First-principles data

Within DFT (r2SCAN), CaAu2Ge2 (I4/mmm) is found to have a mean atomic volume of 20.8 A^3/atom. Measurements on it find a volume of 20.08 Å³/atom (diffraction).
PaTa6Cl18 (R-3, rhombohedral) was studied in r2SCAN+rVV10, where its mean atomic volume equals 25.4 A^3/atom.